Calculated properties

We ran PET-MAD-S 1.6 (machine-learned potential) on Ba2Pt2Pd2As3 (space group I-4m2) (in the Ba2Pt2Pd2P3 lattice) and found that its Hill-averaged shear modulus GH is 41.97 GPa, its E_VRH is 114.1 GPa, its elastic stiffness constant C11 is 184.6 GPa, its elastic stiffness constant C12 is 94.67 GPa, its elastic stiffness constant C13 is 111.9 GPa and its elastic stiffness constant C33 is 225.8 GPa.

When GeSi2 (space group P-3m1) is calculated with PET-OMat-S (machine-learned potential), the atomic volume is 21.4 A^3/atom.

We ran GGA-PBEsol on Co8Pt (space group I4/mmm) and found that its enthalpy of formation is 0.00 eV per atom.

Experiment gives CuInS2 (I-42d) a volume of 21.04 Å³/atom (diffraction). We ran HSE on CuAu-type copper indium sulfide and found that its atomic volume is 21.4 A^3/atom.

We ran r²SCAN on Ge3SeTe2 (space group P3m1) and found that its enthalpy of formation is -0.07 eV per atom.

When FeNi9Zn2 (space group P4/mmm) (pressurized to 2.5 GPa) is calculated with GGA-PBEsol, the net spin moment is 0.51 μB per atom.

We ran HSE on CdHgS2 (space group Pna21) and found that its longest center-to-vertex distance in the Hg coordination polyhedron is 2.570 Å.

When Cs2PdH6 (space group Fm-3m) is calculated with DFT-LDA, the lowest optical phonon frequency at Γ (imaginary shown as negative) is 61.23 cm^-1.

When Ta6NiAs2 (space group P-62m) is calculated with DFT-LDA, the calculated bandgap energy is 0.00 eV.

We ran PBEsol+SOC on Sr3TiFe2O9 (space group P4/mmm) and found that its average DOS within approximately ±0.4 eV of the Fermi level is 0.207 states/eV per atom, its maximum site-projected spin moment is 2.754 μ_B and its maximum absolute local orbital moment is 0.034 μ_B.

We ran PET-OMat-S (machine-learned potential) on WCo4Al3 (space group I4/mmm) and found that its lowest optical phonon frequency at Γ (imaginary shown as negative) is 160.1 cm^-1.

When Ca5Tl4Sn (space group P4/mmm) is calculated with MACE-MPA-0 (machine-learned potential), the enthalpy of formation is -0.48 eV per atom.

We ran r²SCAN on Pb3MgS4 (space group P4/mmm) (+2% biaxial strain in the (001) plane) and found that its CBM effective mass is 0.19 m0.

We ran DSH on B2ClBr5 (space group Pm) and found that its calculated bandgap energy is 7.28 eV.

We ran r²SCAN on MnPt2 (space group C2/m) and found that its enthalpy of formation is -0.58 eV per atom.

We ran PET-OMat-S (machine-learned potential) on L12 Mn3Ge (space group Pm-3m) ((111) biaxial strain, ε = +0.8%) and found that its atomic volume is 12.4 A^3/atom.

We ran GGA-PBEsol on LaAu6Si2 (space group P4/mmm) (+1.6% biaxial strain in the (001) plane) and found that its atomic volume is 18.2 A^3/atom.

When Ge4SSeTe2 (space group I-42m) is calculated with GGA-PBEsol (remark: doubtful), the atomic volume is 28.3 A^3/atom.

We ran r²SCAN on Ir3CuAl6 (space group P3m1) (+2% biaxial strain in the (0001) plane) and found that its atomic volume is 15.8 A^3/atom.

Experiment gives NaHS (R-3m) a formation enthalpy of -56.5 kcal/mol (298 K). We ran SevenNet-l3i5+D3(BJ) (machine-learned potential) on NaHS (space group P4/nmm) and found that its enthalpy of formation is -0.75 eV per atom.

When TiTa3C2 (space group C2/m) is calculated with rev-vdW-DF2, the average DOS within approximately ±0.4 eV of the Fermi level is 0.560 states/eV per atom.

We ran BEEF-vdW on Y4SnPTe2 (space group Imma) and found that its enthalpy of formation is -1.20 eV per atom.

When Ti7P3 (space group P6_3mc) (in the Sc7P3 lattice) is calculated with HSE, the average DOS within approximately ±0.4 eV of the Fermi level is 0.866 states/eV per atom.

When V2NiAl2B2 (space group Cmmm) is calculated with r²SCAN, the longest center-to-vertex distance in the V coordination polyhedron is 2.229 Å.

When LaYO2Te (space group I4mm) ((001) biaxial strain, ε = -2.4%) is calculated with r²SCAN, the atomic volume is 20.1 A^3/atom.

We ran PET-MAD-S 1.6 (machine-learned potential) on Hf2Ti2NbN5 (space group R-3m) ((0001) biaxial strain, ε = -1.2%) and found that its strain energy is 3.324 meV per atom and its mean in-plane stress (negative in compression) is -4.196 GPa.

We ran RS-DDH on ZnCdTe2 (space group P-4m2) and found that its calculated bandgap energy is 1.57 eV.

We ran GGA-PBEsol on BaMgAg (space group P4/nmm) and found that its enthalpy of formation is -0.20 eV per atom.

In experiments on C6H12O2 (P-1), the volume is 8.85 Å³/atom (150 K, diffraction). When C6H12O2 (space group P-1) is calculated with rVV10, the atomic volume is 8.2 A^3/atom.

We ran mTASK on TiMnCoGa (space group F-43m) and found that its net spin moment is 1.22 μB per atom.

We ran r²SCAN on Sn5Ge10Pb (space group P3m1) (-1% biaxial strain in the (0001) plane) and found that its out-of-plane strain ε⊥ for the (0001) orientation is 0.440 %.

We ran GLLB-SC on Na2SeS (space group P6_3mc) ((10-10) biaxial strain, ε = -1.6%) (remark: doubtful) and found that its directional harmonic mean hole mass ⟨1/mh*⟩⁻¹ is 1.008 m0.